Q: What does r²SCAN give for Se substituting for S (6-fold site) in Sr3MgY3S8 (space group R-3m) (1 in 16)?
A: The unit cell dimension a is 7.980 Å, the c-axis length is 20.50 Å, the average distance from the dopant site to its 6 nearest neighbors is 2.913 Å and the volume change per atom is 0.941 %.

Task: estimate the r²SCAN result for a substitutional antimony impurity at the tellurium site (Sb_Te) (next to 3 Ge and 2 La) in LaAgGeTe₃ (space group P2₁/m) (1 in 12).
Answer: unit cell dimension a 8.863 Å, unit-cell parameter b 4.344 Å, c-axis length 9.646 Å, average distance from the dopant site to its 5 nearest neighbors 3.032 Å and volume change per atom 0.074 %

Q: What does r2SCAN+D3(BJ) give for a substitutional cadmium impurity at the gallium site (Cd_Ga) (site 2 of 2) in GaSH (space group P1) (1 in 8)?
A: The unit cell dimension a is 3.647 Å, the unit-cell parameter b is 3.647 Å, the c-axis length is 10.00 Å, the average distance from the dopant site to its 4 nearest neighbors is 2.518 Å and the volume change per atom is 2.317 %.

Task: estimate the r²SCAN result for Si substituting for P (site 4 of 4) in Nb8As3P5 (space group Amm2) (1 in 10).
Answer: unit cell dimension a 3.402 Å, unit-cell parameter b 6.758 Å, c-axis length 23.16 Å, average distance from the dopant site to its 6 nearest neighbors 2.581 Å and volume change per atom 0.329 %

Task: estimate the r²SCAN result for a substitutional germanium impurity at the nitrogen site (Ge_N) in Sc₄N₂Se₃ (space group C2/m) (1 in 6).
Answer: unit cell dimension a 12.75 Å, unit-cell parameter b 3.682 Å, c-axis length 9.477 Å, average distance from the dopant site to its 4 nearest neighbors 2.629 Å and volume change per atom 4.920 %

Task: estimate the r²SCAN result for InAl₂As₃ (space group P3m1).
Answer: unit cell dimension a 4.101 Å and c-axis length 20.29 Å

Task: estimate the r2SCAN+D3(BJ) result for a substitutional arsenic impurity at the selenium site (As_Se) in ordered Sb₂Se₀.₅Te₂.₅ (space group R3m) (1 in 4).
Answer: unit cell dimension a 4.215 Å, c-axis length 60.85 Å, average distance from the dopant site to its 3 nearest neighbors 2.795 Å and volume change per atom -1.432 %

Q: What does r²SCAN give for a substitutional bromine impurity at the tellurium site (Br_Te) in La₂AsTe (space group R3m) (1 in 13)?
A: The unit cell dimension a is 4.371 Å, the c-axis length is 23.30 Å, the average distance from the dopant site to its 6 nearest neighbors is 3.376 Å and the volume change per atom is -0.326 %.

Q: What does GGA-PBEsol give for PrZnSbO (space group P4/nmm)?
A: The unit cell dimension a is 4.080 Å, the c-axis length is 9.454 Å, the D_calc is 7.261 g/cm^3, the mean nearest-neighbour (NN) spacing is 2.513 Å and the min. internuclear distance is 2.327 Å.
Experiment gives it a = 4.176, c = 9.451 Å (powder, 293 K, X-ray diffraction).

Q: What does r²SCAN give for a substitutional tin impurity at the antimony site (Sn_Sb) (next to 3 Al and 1 In) in ordered In₀.₂Ga₀.₂Al₀.₆Sb (space group Cm) (10% Sn)?
A: The unit cell dimension a is 22.96 Å, the unit-cell parameter b is 4.422 Å, the c-axis length is 6.230 Å, the average distance from the dopant site to its 4 nearest neighbors is 2.684 Å and the volume change per atom is 0.064 %.

Q: What does r²SCAN give for Ag6InGa8 (space group R-3)?
A: The unit cell dimension a is 7.698 Å and the c-axis length is 16.05 Å.

Task: estimate the r²SCAN result for BaWO3 (space group Pm-3m).
Answer: unit cell dimension a 4.050 Å, D_calc 9.230 g/cm^3, mean nearest-neighbour (NN) spacing 2.193 Å and average distance from W to its 6 nearest neighbors 2.025 Å

Task: estimate the r²SCAN result for a substitutional aluminum impurity at the zinc site (Al_Zn) (site 1 of 3) in MgZn₅O₆ (space group P2) (1 in 10).
Answer: unit cell dimension a 4.549 Å, unit-cell parameter b 4.575 Å, c-axis length 7.196 Å, average distance from the dopant site to its 4 nearest neighbors 1.796 Å and volume change per atom -0.121 %

Task: estimate the GGA-PBEsol result for a (001) surface slab of BaNiGe (about 8 Å thick (on the ordered crystal's own axes)).
Answer: unit cell dimension a 7.706 Å, unit-cell parameter b 9.799 Å, mean nearest-neighbour (NN) spacing 2.557 Å and thickness between the outermost atoms 6.565 Å

Q: What does HSE give for Hf₂ZrSiC₄ (space group P3m1)?
A: The unit cell dimension a is 3.506 Å and the c-axis length is 10.96 Å.

Task: estimate the GGA-PBEsol result for a (11-20) film of WTi2VC4 (about 8 Å thick).
Answer: unit cell dimension a 5.218 Å, unit-cell parameter b 10.00 Å, mean nearest-neighbour (NN) spacing 2.023 Å and thickness between the outermost atoms 6.197 Å

Q: What does HSE give for a substitutional phosphorus impurity at the oxygen site (P_O) (site 2 of 4) in m-LaVO₄ (1 in 16)?
A: The unit cell dimension a is 6.886 Å, the unit-cell parameter b is 7.587 Å, the c-axis length is 8.366 Å, the average distance from the dopant site to its nearest neighbor is 1.715 Å and the volume change per atom is 6.201 %.

Q: What does GGA-PBEsol give for CaMg₅Al₂ (space group C2/m) (remark: doubtful: a reported test of magnetic order or of stability may not show what is said of it)?
A: The unit cell dimension a is 9.666 Å, the unit-cell parameter b is 11.36 Å and the c-axis length is 3.566 Å.

Q: What does GGA-PBEsol give for YFeSi (space group P4/nmm)?
A: The unit cell dimension a is 3.987 Å, the c-axis length is 6.463 Å, the D_calc is 5.586 g/cm^3, the mean nearest-neighbour (NN) spacing is 2.485 Å and the min. internuclear distance is 2.301 Å.
In the lab, YFeSi (P4/nmm) shows c = 6.8 Å (powder).

Q: What does r²SCAN give for Ta₄Mo (space group R-3m)?
A: The unit cell dimension a is 4.623 Å, the c-axis length is 14.22 Å, the D_calc is 15.52 g/cm^3, the mean nearest-neighbour (NN) spacing is 2.781 Å and the min. internuclear distance is 2.756 Å.

Task: estimate the r²SCAN result for GeO₂ (space group Pnma).
Answer: unit cell dimension a 4.807 Å, unit-cell parameter b 3.693 Å and c-axis length 8.141 Å

Q: What does GGA-PBEsol give for Ni5Sn (space group R32)?
A: The unit cell dimension a is 4.412 Å and the c-axis length is 12.55 Å.

Task: estimate the r²SCAN result for a substitutional strontium impurity at the barium site (Sr_Ba) in BaPdNiO₄ (space group Imma) (1 in 4).
Answer: unit cell dimension a 6.225 Å, unit-cell parameter b 6.219 Å, c-axis length 9.798 Å, average distance from the dopant site to its 4 nearest neighbors 2.326 Å and volume change per atom -1.455 %

Q: What does r²SCAN give for a substitutional tantalum impurity at the nickel site (Ta_Ni) in wolframite-type NiMoO₄ (1 in 4) (remark: not the ground state; doubtful)?
A: The unit cell dimension a is 4.628 Å, the unit-cell parameter b is 5.665 Å, the c-axis length is 4.939 Å, the average distance from the dopant site to its 6 nearest neighbors is 1.985 Å and the volume change per atom is 2.882 %.

Task: estimate the r²SCAN result for ZrNbW₄ (space group F-43m).
Answer: unit cell dimension a 7.553 Å

Q: What does r²SCAN give for FeIn₂S₄ (space group I-42m)?
A: The unit cell dimension a is 5.597 Å and the c-axis length is 11.03 Å.

Task: estimate the HSE result for RbSr₂TaO₅ (space group Immm).
Answer: unit cell dimension a 4.020 Å, unit-cell parameter b 6.288 Å, c-axis length 11.44 Å, D_calc 5.993 g/cm^3, mean nearest-neighbour (NN) spacing 2.220 Å and min. internuclear distance 1.992 Å

Q: What does r²SCAN give for InGa₂P₂As (space group P3m1)?
A: The unit cell dimension a is 4.011 Å and the c-axis length is 19.70 Å.

Q: What does r²SCAN give for I substituting for S (site 4 of 4) in MgPb4S4Se (space group Cm) (1 in 12)?
A: The unit cell dimension a is 7.338 Å, the unit-cell parameter b is 4.106 Å, the c-axis length is 17.78 Å, the average distance from the dopant site to its 6 nearest neighbors is 3.262 Å and the volume change per atom is 4.374 %.

Q: What does r²SCAN give for a substitutional iridium impurity at the tantalum site (Ir_Ta) in TaSi₂ (space group P3₂12) (1 in 9)?
A: The unit cell dimension a is 4.737 Å, the c-axis length is 6.577 Å, the average distance from the dopant site to its 10 nearest neighbors is 2.694 Å and the volume change per atom is -1.213 %.

Q: What does r²SCAN give for a substitutional calcium impurity at the rubidium site (Ca_Rb) in RbKCuAs (space group P2₁/m) (1 in 8)?
A: The unit cell dimension a is 6.065 Å, the unit-cell parameter b is 5.820 Å, the c-axis length is 6.758 Å, the average distance from the dopant site to its 14 nearest neighbors is 3.588 Å and the volume change per atom is -1.800 %.

Q: What does r²SCAN give for a substitutional indium impurity at the aluminum site (In_Al) (next to 4 As) in ordered Ga₀.₂₅Al₀.₇₅P₀.₅As₀.₅ (space group P-4m2) (1 in 12)?
A: The unit cell dimension a is 3.956 Å, the c-axis length is 11.19 Å, the average distance from the dopant site to its 4 nearest neighbors is 2.586 Å and the volume change per atom is 1.344 %.